First-principles data

At the DFT (r2SCAN) level, Heusler AlAu2Sc shows a rigidity modulus of 22 GPa and a Young's modulus (Y) of 64 GPa.
At the DFT (r2SCAN) level, Ca15MnS16 (Im-3m) shows a rigidity modulus of 43 GPa and a Young's modulus (Y) of 105 GPa.
As measured, AsGa (F-43m) has a shear modulus of 46.6 GPa and a Young's modulus of 119 GPa (single crystal). At the DFT (r2SCAN) level, zinc-blende AsGa shows a rigidity modulus of 48 GPa and a Young's modulus (Y) of 117 GPa.
According to r2SCAN+rVV10, β-O5V2 (P21/m) has a rigidity modulus of 48 GPa and a Young's modulus (Y) of 115 GPa.